hexagonal Al2SrO4 (space group P6322)
functional: DFT (r2SCAN)
average volume per atom: 14.0 Å3/atom
experiment: Al2SrO4 (P21): volume = 13.71 Å³/atom (diffraction)

GeGa2O4 (space group Ama2)
functional: DFT (r2SCAN)
average volume per atom: 14.7 Å3/atom

TaNbSSe3 (space group P3m1)
functional: HSE12s
calculated band gap: 0.00 eV

Zn3HgSe2Te2 (space group Pm)
functional: DFT (PBEsol)
Voigt–Reuss–Hill shear modulus: 21.51 GPa
E_Hill: 56.89 GPa
ν (Hill average): 0.322
polycrystalline longitudinal elastic wave velocity v_l: 3.604 km s⁻¹
v_t (polycrystal): 1.846 km s⁻¹
θ_D from the mean sound velocity: 206.2 K

NaK3TiS4 (space group P-43m), on the lattice of NaAg3TiS4
functional: DFT (PBEsol)
remark: doubtful
direction-averaged optical dielectric constant: 4.528
long-wavelength index of refraction (isotropic average): 2.128

8H-SiC, -3% [1-100] uniaxial strain
functional: DFT (r2SCAN)
lowest zone-center optical phonon frequency (negative if imaginary): 112.7 cm⁻¹
direction-averaged optical dielectric constant: 6.561
long-wavelength index of refraction (isotropic average): 2.561
experiment: unstrained SiC (phase not stated): electronic permittivity = 6.5, refractive index = 2.6 (at 1060 nm, 298 K)

YLaO4 (space group P1), biaxially strained by +3% in the (010) plane
functional: DFT (r2SCAN)
static dielectric constant: 16.5

SnAg2BaS3Se (space group P1)
functional: evGW@r²SCAN
calculated band gap: 1.72 eV

Pd2Ga3 (space group P-3m1)
functional: hybrid DFT (HSE06)
lowest zone-center optical phonon frequency (negative if imaginary): 96.82 cm⁻¹

Ag3CsBr4 (space group Pm-3m)
functional: TASK
remark: doubtful
directional harmonic mean hole mass ⟨1/m_h*⟩⁻¹: 0.878 m_e

ZrVAs2 (space group P63mc), on the lattice of ZrTiAs2
functional: optB88-vdW
net magnetization: 0.39 μB per atom

SnGeSi (space group C2/m), biaxially strained by -0.8% in the (100) plane
functional: BEEF-vdW
calculated band gap: 0.00 eV

BiSb3O8 (space group C2)
functional: DFT (PBEsol)
Voigt–Reuss–Hill shear modulus: 61.37 GPa
E_Hill: 150.9 GPa
highest Γ-point phonon frequency of the simulation cell: 746.0 cm⁻¹
ΔH_mix relative to BiO2 (C2/c) and SbO2 (C2/c): -100.9 meV/atom
ν (Hill average): 0.230
polycrystalline longitudinal elastic wave velocity v_l: 4.821 km s⁻¹

ZnSiN2 (space group P3m1)
functional: hybrid DFT (HSE06)
calculated minimum direct energy gap: 2.076 eV

Sc3HfTa2P6 (space group C2/m)
functional: DFT (r2SCAN)
average nearest-neighbor distance at the 6-coordinate Ta site: 2.557 Å

ZrRu2Si (space group Fm-3m), -1% uniaxial strain along [001]
functional: vdW-DF-cx
average volume per atom: 14.6 Å3/atom

SnPb6S7 (space group R-3m)
functional: DFT (PBEsol)
calculated band gap: 0.00 eV

Ir2Zr2La (space group I4/mmm), at a pressure of 2 GPa
functional: hybrid DFT (HSE06)
lowest zone-center optical phonon frequency (negative if imaginary): 77.72 cm⁻¹

BaSrPd2Si2Ge4 (space group Amm2)
functional: hybrid DFT (HSE06)
near-Fermi-level density of states (DOS, window half-width ≈ 0.4 eV): 0.308 states/eV per atom

Cu3AsS4 (space group P-43m), -1% [110] uniaxial strain
functional: OFR2
calculated band gap: 0.00 eV
experiment: unstrained Cu3AsS4 (Pmn21): band gap = 1.24 eV

ZnNaRbS2 (space group C2/c), under +1.8% shear between [010] and [100]
functional: DFT (LDA)
strain energy: 0.372 meV/atom
shear stress component: 0.285 GPa

Sn3Ge5 (space group P-43m)
functional: MS1
near-Fermi-level density of states (DOS, window half-width ≈ 0.2 eV): 0.066 states/eV per atom

Ni3Co (space group R-3m), biaxially strained by +1.6% in the (0001) plane
functional: HISS
remark: doubtful: it relaxed to a cell whose proportions differ from the given one's by over 8%
net magnetization: 1.20 μB per atom
experiment: unstrained Co0.25Ni0.75 (alloy, fcc, Fm-3m): saturation moment per atom = 0.876 μB (298 K)

MoPbF6 (space group R-3m), lattice fixed to that of BaMoF6
functional: optB88-vdW
net magnetization: 0.25 μB per atom

Y6In2GaP3 (space group C2/m), +1% biaxial strain in the (010) plane, other dimensions held
functional: PET-OMat-S (machine-learned potential)
lowest zone-center optical phonon frequency (negative if imaginary): 46.03 cm⁻¹

Ti6SiSn2 (space group P-62m)
functional: DFT (r2SCAN)
near-Fermi-level density of states (DOS, window half-width ≈ 0.2 eV): 0.506 states/eV per atom

CdMgTe2 (space group Amm2)
functional: LDA (VWN)
calculated band gap: 1.14 eV

AlInLi2Se2S2 (space group C2)
functional: hybrid DFT (HSE06)
highest Γ-point phonon frequency of the simulation cell: 445.4 cm⁻¹
ΔH_mix relative to Li2InAlSe4 (I-42m) and Li2InAlS4 (I-42m): 2.671 meV/atom

Al2GaIn2Sb5 (space group R3m)
functional: DFT (LDA)
heat of formation: -0.14 eV atom⁻¹

MgLiCsO2 (space group C2/m)
functional: DD-RSH-CAM
calculated band gap: 6.82 eV

CaCs2S2 (space group Ibam)
functional: DFT (PBEsol)
lowest zone-center optical phonon frequency (negative if imaginary): 25.81 cm⁻¹
direction-averaged optical dielectric constant: 3.667
long-wavelength index of refraction (isotropic average): 1.915

Sc2MgSe2Te2 (space group P1)
functional: DFT (r2SCAN)
heat of formation: -1.36 eV atom⁻¹